Simulation summary

Crystal; Space group; Case; measured; Theory; Remark; Result
CsKNaP; P-3m1; -; -; GGA-PBEsol; -; lowest optical phonon frequency at Γ (imaginary shown as negative) 41.56 cm-1
A15 Mo3Al; Pm-3n; -; -; DFT-LDA; -; V/N 14.7 Å³ per atom
monoclinic gold bromide AuBr3; P2_1/c, monoclinic; -; -; rev-vdW-DF2; -; electron effective mass m* 0.97 m_e
B1 YSb; -; -; volume = 29.28 Å³/atom (diffraction); WC; -; V/N 28.7 Å³ per atom
Ba2MoWO6; Fm-3m; -; -; MS2; doubtful: the cell isn't fully relaxed; formation energy per atom -2.56 eV per atom
orthorhombic ordered Sc0.6In0.4N; Immm, orthorhombic; -1.5% biaxial strain in the (100) plane; -; r2SCAN meta-GGA; -; "maximum first-shell bond length around scandium 2.282 Å; perpendicular strain ε⊥ along the (100) normal 0.804 %"
In2Te5(II); -; -; In2Te5 (phase not stated): formation enthalpy = -175.3 kJ/mol (298.15 K); rev-vdW-DF2; doubtful: it includes the strain energy of another functional's geometry; formation energy per atom -0.19 eV per atom
rhombohedral intermetallic Fe6Co; R-3m, rhombohedral; -; -; PBEsol+DMFT; -; calculated VBM–CBM gap 0.00 eV